DFT results

At the DFT (r2SCAN) level, AuIn2 (P4/mmm) shows a c-axis resistivity due to electron-phonon scattering at 300 K of 20.15 micro-ohm cm, an electron-phonon coupling strength λ of 0.750 and a mean free path of electrons at 300 K of 6.680 nm. When AuIn2 (Fm-3m) is measured, the resistivity is 8 μΩ cm (295 K, quoted from Jan et al.).

According to DFT-PBEsol, HfScB4 (P6/mmm) (1 + 1 superlattice) (remark: doubtful: two programs disagree under PBEsol) has a c-axis resistivity due to electron-phonon scattering at 300 K of 7.581 micro-ohm cm.

At the DFT (r2SCAN) level, Y3Ru2Cd intermetallic (P4/mmm) shows a c-axis resistivity due to electron-phonon scattering at 300 K of 17.22 micro-ohm cm and a mean free path of electrons at 300 K of 9.285 nm.